First-principles data

We ran r2SCAN+D3(BJ) on hexagonal HfCl₃ (hafnium trichloride) [P6₃/mcm, no. 193] (at p = 0.5 GPa) and found that its cell volume per atom is 25 A^3/atom.
When orthorhombic LiC [Immm, no. 71] (under biaxial strain of -0.75% in the (100) plane) is calculated with PET-OMAD-S (machine-learned potential), the E_strained − E_unstrained is 0.612 meV atom⁻¹ and the average in-plane stress (tensile positive) is -1.133 GPa.
We ran LDA on tetragonal In₂Tl₂IClBr₂ [P4mm, no. 99] and found that its calculated band-gap energy is 0.7 eV.
We ran PBEsol on cubic Ni (nickel) [Fm-3m, no. 225] (biaxially strained by -1.5% in the (111) plane, cell otherwise fixed) and found that its D(E) averaged from about 0.2 eV below to about 0.2 eV above EF is 1.590 states/eV per atom, its ⟨vF⟩ is 2.913 10⁵ m/s, its spin polarisation near the Fermi level is -79.12 %, its maximum site-projected spin moment is 0.610 μ_B, its E_strained − E_unstrained is 8.795 meV atom⁻¹ and its average in-plane stress (tensile positive) is -9.217 GPa. In experiments on unstrained Ni (Fm-3m), the ordered moment is 0.6 μB (for Ni, reduced to saturation at 0 K).
When monoclinic Sn₂Ge₂SeTe₃ [Cm, no. 8] (-1.6% uniaxial deformation along [001]) is calculated with AM05 (remark: doubtful), the mh* (harmonic average over directions) is 0.135 m_0.
We ran PBEsol on rock-salt magnesium sulfide (under biaxial strain of +1% in the (001) plane) and found that its electron effective mass m* is 0.35 m_0.
When monoclinic VMoNb₂O₈ [Pm, no. 6] (-2% uniaxial deformation along [100]) is calculated with PBEsol, the D(E) averaged from about 0.4 eV below to about 0.4 eV above EF is 0.528 states/eV per atom, the spin polarisation near the Fermi level is 17.91 %, the maximum site-projected spin moment is 1.358 μ_B, the E_strained − E_unstrained is 2.027 meV atom⁻¹ and the uniaxial stress σ (positive in tension) is -2.666 GPa.
We ran LDA on rhombohedral GaInSe₂Te [R3m, no. 160] (at p = 1 GPa) and found that its cell volume per atom is 23 A^3/atom.
When TiNbV2N4 [P3m1] (-4.5% biaxial strain in the (0001) plane) is calculated with PBEsol, the cell length a is 3.312 angstrom, the unit-cell edge length c is 9.033 angstrom, the ρ is 5.779 g/cm³, the mean nearest-neighbour (NN) spacing is 1.947 angstrom, the shortest V nearest-neighbour distance is 1.912 angstrom and the maximum first-shell V–neighbour separation r_max is 2.708 angstrom.
When spinel zinc indate [Fd-3m, no. 227] is calculated with PBE (remark: doubtful), the polycrystalline Poisson's ratio ν (Hill average) is 0.313 and the longitudinal sound speed in the polycrystalline material is 5.742 km s⁻¹.
We ran rigid-ion Morse (force field) on BaTiO3 [Amm2] (at 4 GPa) (remark: doubtful) and found that its cell volume per atom is 13 A^3/atom. Experiment gives BaTiO3 (Amm2) at ambient pressure a volume of 12.87 Å³/atom (diffraction).
We ran PET-OMAD-S (machine-learned potential) on orthorhombic ZnMg₃Te₄ [Cmmm, no. 65] (+3% uniaxial deformation along [001]) and found that its cell volume per atom is 25 A^3/atom.
We ran r2SCAN+rVV10 on trigonal TiS₂ (titanium disulfide) [P-3m1, no. 164] (remark: without LO-TO splitting) and found that its highest phonon wavenumber at q = 0 (without LO–TO splitting) is 377 1/cm.
When Zr2N2O [I4/mmm] is calculated with SevenNet-l3i5 (machine-learned potential), the softest optical mode frequency at q = 0 (negative if unstable) is 157.8 1/cm.
When orthorhombic Al₃P₂As [Imm2, no. 44] is calculated with PBE+D3 (remark: doubtful: it includes the strain energy of another functional's geometry), the heat of formation is -0.6 eV per atom.
When hexagonal In₂BeP₂S [P-6m2, no. 187] is calculated with PBE (remark: doubtful: the gap is so narrow that the bands may be inverted), the electron effective mass m* is 0.36 m_0.
When a 2D form of ZnMnPCl is calculated with PBEsol (remark: not the ground state; doubtful), the electron work function is 4.6 eV.
We ran PBE on zinc-blende AlAs [F-43m] (-3% uniaxial strain along [111], other dimensions held) and found that its calculated lowest direct bandgap is 1.799 eV. As measured, unstrained AlAs (zincblende, F-43m) has a smallest direct gap of 3.14 eV (300 K, transmission).
When tetragonal Fe₂LaSrO₆ [P4/mmm, no. 123] is calculated with optB88-vdW, the total magnetic moment per atom is 0.6 Bohr magnetons per atom.
When fluorite-type NbH2 [Fm-3m] is calculated with PBEsol, the cell volume per atom is 8 A^3/atom. Measurements on it find a volume of 7.92 Å³/atom (diffraction).
We ran PBE+D3 on rhombohedral CdCl₂ (cadmium chloride) [R-3m, no. 166] (under biaxial strain of +2% in the (0001) plane) and found that its electron effective mass m* is 0.38 m_0.
We ran WC on NiAg3 [P4/mmm] (-1.5% uniaxial strain along [110], other dimensions held) and found that its ⟨vF⟩ is 5.511 10⁵ m/s.
When rhombohedral Ca₂Si₃C [R32, no. 155] is calculated with r2SCAN, the D(E) averaged from about 0.4 eV below to about 0.4 eV above EF is 0.246 states/eV per atom.
We ran mBJ on rutile tin dioxide (at p = 4.5 GPa) and found that its mh* (harmonic average over directions) is 1.808 m_0.